lead manganite (P6_3mc); r²SCAN; computed direct band gap: 2.41 eV
Ba2PdGe2O7 (C2/c); r²SCAN; E_form: -2.1 eV atom⁻¹
LuFeO3 (R3c); r²SCAN; largest atomic magnetic moment: 3.76 μ_B; μ0M: 0.00 T; energy gain of the FM state over the most stable alternative spin configuration: -249 meV per magnetic atom; vs lab value: LuFeO3 (P63cm): ordered moment 2.84 μB (for Fe, at 6 K, by neutron diffraction, on a bulk sol-gel sample); LuFeO3 (Pnma): saturation magnetisation 0.0119 T (orthoferrite, weak net moment)
CaPb(CN2)2 (R-3m); DD-RSH-CAM with spin-orbit coupling; computed band gap: 3.8 eV
α-stannous telluride; r²SCAN; E_form: -0.3 eV atom⁻¹; vs lab value: SnTe (NaCl structure (B1), Fm-3m): formation enthalpy -61.2 kJ/mol (298 K)
KMnRhS3 (R3m); r²SCAN; energy gain of the lowest magnetic state found (collinear or noncollinear) over the trial's own order: 17.4 meV per magnetic atom; noncollinear stabilization energy with the crystal structure held fixed: 19.7 meV per magnetic atom; angle between moments on the nearest non-collinearly aligned neighbours: 120 deg; noncollinear (NCL) energy gain ΔE vs. the lowest collinear (CL) state: 17.4 meV per magnetic atom; energy lowering from the most stable planar or collinear to a non-coplanar spin structure: 0.0 meV per magnetic atom; ΔE = E(FM) − E(lowest order, noncollinear included): 178 meV per magnetic atom
double perovskite Ba2CoMoO6; r2SCAN+U; density: 6.56 g/cm³; E_hull (compound itself excluded from the hull): -36 meV atom⁻¹
LuScPt2 (Fm-3m); r²SCAN; modulus of rigidity: 35 GPa; elastic modulus (E): 97 GPa
Ra4Bi3O10 (I4/mmm); r²SCAN; cell volume per atom: 18 Å³/atom
MnNi3Al2 (P-3m1); r²SCAN; cell volume per atom: 12 Å³/atom
Li7Y3Ag2P6 (P31m); r²SCAN; density: 3.99 g/cm³; E_hull (compound itself excluded from the hull): 17 meV atom⁻¹; cohesive energy per atom: 3.78 eV atom⁻¹
As2O3 (Pnma); r2SCAN+D4; E_form: -1.1 eV atom⁻¹; vs lab value: As2O3 (phase not stated): formation enthalpy -157 kcal/mol, or -1.362 eV/atom (298 K)